First-principles data

1. InAgTe₂ (space group I4̄2d): PBEsol ΔHf -0.22 eV atom⁻¹; vs lab value: formation enthalpy = -115 kJ/mol (at 298 K, by electromotive force measurements)
2. SnGe₆Si (space group P3m1): optB88-vdW lowest ω_opt(Γ) (< 0 if imaginary) 42.13 1/cm
3. Sn₂AuIrMg₄ (space group P6̄m2): MS-PBEl density of states within about 0.2 eV of the Fermi energy 0.254 states/eV per atom
4. Ni₅Co (space group P6̄m2): EAM (force field) (remark: without LO-TO splitting) highest optical phonon frequency at Γ 311 1/cm
5. TiCoGe2Si2 (space group R3m): r²SCAN phonon-induced electrical resistivity parallel to the basal plane at 300 K 25.83 μΩ·cm, phonon contribution to the c-axis resistivity at 300 K 21.29 μΩ·cm, electron-phonon interaction constant lambda 0.303, electronic MFP λe (T = 300 K) 8.023 nm
6. NbInMg₂O₆ (space group R3), same cell size and shape as Mg₂LaNbO₆: PBEsol (remark: without LO-TO splitting) highest optical phonon frequency at Γ 701 1/cm
7. HfZrTi4 (space group Immm): PBEsol cell volume per atom 18.5 A^3/atom
8. Al₂S₂Se (space group Immm): r²SCAN direction-averaged hole mass mh (harmonic mean) 0.495 m_e
9. RuNb₂ (space group I4/mcm): LDA cell volume per atom 16.5 A^3/atom
10. Y₄SiSeS₂ (space group P2/m): HSE06 (remark: doubtful: it includes the strain energy of another functional's geometry) ΔHf -1.89 eV atom⁻¹
11. Ni₂LaZnAs₂ (space group P3̄m1): HISS calculated bandgap 0.00 eV
12. SnGaInCdAs₄ (space group I4̄): HSE06 cell volume per atom 26.9 A^3/atom
13. LaAgCuIn3 (space group P-6m2): LDA cell volume per atom 21.5 A^3/atom
14. dolomite-type BaB₂TiO₆: r²SCANh calculated min. direct gap 3.932 eV
15. BiCuAg (space group I4mm): HSEsol calculated bandgap 0.00 eV
16. SnCuLaS₃ (space group P2₁/m): PBEsol cell volume per atom 22.8 A^3/atom